Compound	Symmetry	System	Functional	Remark	Result	measured
TiInSeS	R3m	-	PBEsol+DMFT	-	largest lasting moment of a d shell in the paramagnet 0.203 μB; largest instantaneous moment of a d shell 1.528 μB; mass enhancement of the quasiparticles 1.167	-
La2Sc3In2N7	R3m	-	HSE	-	calculated smallest direct gap 1.789 eV	-
NbW3	Immm	-	vdW-DF2	-	volume 17 Å³/atom	-
VRu5	Cmmm	on the lattice of VNi5	GGA-PBEsol	-	mean distance to the nearest neighbour 2.451 Å; mean distance from the Ru site to its 12 nearest neighbours 2.468 Å	-
TiCuAl6	Fm-3m	-	EAM (force field)	-	volume 16 Å³/atom	-
CoCu3	R-3m	-	r²SCAN	-	lowest optical phonon at the zone centre (negative if imaginary) 79.86 cm⁻¹	-
TlScF6	R-3	pressure: 20 GPa	HISS	-	calculated band gap 7.5 eV	-
Ni6Ga4AlSn	I4/mmm	-	PBEsol+DMFT	-	largest lasting moment of a d shell in the paramagnet 0.047 μB; largest instantaneous moment of a d shell 0.960 μB; mass enhancement of the quasiparticles 1.181	-
zinc pyroarsenate	C2/c	-	r²SCAN	-	density 4.792 g/cm³; mean distance to the nearest neighbour 1.725 Å; lattice constant a 7.065 Å; lattice constant b 8.388 Å; lattice constant c 9.681 Å; β of the conventional cell 108.4 °	-
ZnS	P3m1	-	r²SCAN	-	lattice constant a 3.810 Å; lattice constant c 31.13 Å; density 4.134 g/cm³; mean distance to the nearest neighbour 2.333 Å; shortest distance from S to its first shell of neighbours 2.333 Å; longest distance from S to its first shell of neighbours 2.337 Å	ZnS (hexagonal, P63mc): density = 4.089 g/cm³ (single crystal, 298 K)
Ba2Ca2O2SeTe	P3m1	-	r²SCAN	-	density 4.208 g/cm³; mean distance to the nearest neighbour 2.468 Å; lattice constant a 4.462 Å; lattice constant c 13.58 Å; mean distance from the Ca site to its first shell of neighbours 2.122 Å	-
CaMgAgY	F-43m	-	PET-OMat-S (machine-learned potential)	-	bulk modulus 39 GPa	-
Ta8MnMo	P-1	-	GGA-PBEsol	-	longitudinal speed of sound in a polycrystal 4.412 km/s; transverse speed of sound in a polycrystal 2.058 km/s; elastic Debye temperature 270.1 K	-
Hf3Te2	I4/mmm	+3% uniaxial strain along [100]	rev-vdW-DF2	-	density of states within about 0.2 eV of the Fermi level 0.537 states/eV per atom; energy relative to the unstrained cell 6.562 meV/atom; uniaxial stress, positive in tension 2.925 GPa	-
Mg2GaBiO6	R3	ε_biax = -4.5% in the (10-10) plane, all other strains zero	mBEEF	-	energy relative to the unstrained cell 56.59 meV/atom; mean in-plane stress, positive in tension -20.11 GPa	-
Mn2FeSi	Pmmm	-	PET-OMat-S (machine-learned potential)	-	bulk modulus 219 GPa	-
AgAcPH	P4/nmm	-	GGA-PBEsol	-	lowest optical phonon at the zone centre (negative if imaginary) 74.92 cm⁻¹	-
Na3LiSr2O4	Cm	-2% (100) biaxial strain	HSE	-	calculated band gap 4.4 eV	-
Pd2Ag2Zn	I4/mmm	-	vdW-DF3-opt1	-	calculated band gap 0.0 eV	-
MgV2O6	C2/m	-	r²SCAN	-	lattice constant a 9.741 Å; lattice constant b 3.447 Å; lattice constant c 7.014 Å; mean distance to the nearest neighbour 1.737 Å; β of the conventional cell 98.08 °; shortest distance from V to its first shell of neighbours 1.635 Å	a = 9.28, b = 3.501, c = 6.731 Å (powder, X-ray diffraction, on the paper's own axes)
B1 indium(II) selenide	-	-	GGA-PBEsol	-	volume 24 Å³/atom	-
Bi2Se2IBr	Pm	+2.4% strain along the [001] axis, no transverse cell relaxation	r2SCAN+D3(BJ)	-	lowest optical phonon at the zone centre (negative if imaginary) 37.20 cm⁻¹	-
WMoSi2C4	P3m1	+1% uniaxial strain along [0001]	PET-OMat-S (machine-learned potential)	-	volume 12 Å³/atom	-
Mo2Si	I4/mcm	+3.6% shear strain between [100] and [001]	HSE	-	lowest optical phonon at the zone centre (negative if imaginary) 130.7 cm⁻¹	-
RhNiMgIn	Pmmm	-	MACE-MPA-0 (machine-learned potential)	-	highest zone-centre vibration of the computed cell 292.9 cm⁻¹	-
cubic monocalcium silicate perovskite	-	-1% [001] uniaxial strain	r²SCAN	-	static permittivity 20	unstrained CaSiO3 (wollastonite, P-1): static permittivity = 6 (at 10 kHz)
LaMgNi2Ga2	P-3m1	-	PET-OMat-S (machine-learned potential)	-	volume 18 Å³/atom	-
AuInTe2	P1	-	HSE	-	mean electron mass 0.34 m_e	-
Ge4Si3C	Pm	-	GGA-PBEsol	-	volume 19 Å³/atom	-
Zr2PbAsTe2	P-4m2	-	r2SCAN+rVV10+SOC	-	volume 24 Å³/atom	-
Pb2FeWO6	Fm-3m	-	AM05	-	net moment 0.4 μB/atom	-
TiMo2SiC4	P3m1	-	SevenNet-l3i5 (machine-learned potential)	doubtful: it relaxed to a cell whose proportions differ from the given one's by over 8%	elastic constant C44 47.32 GPa; Poisson's ratio (Hill average) 0.407; longitudinal speed of sound in a polycrystal 7.216 km/s; transverse speed of sound in a polycrystal 2.860 km/s; elastic Debye temperature 418.6 K	-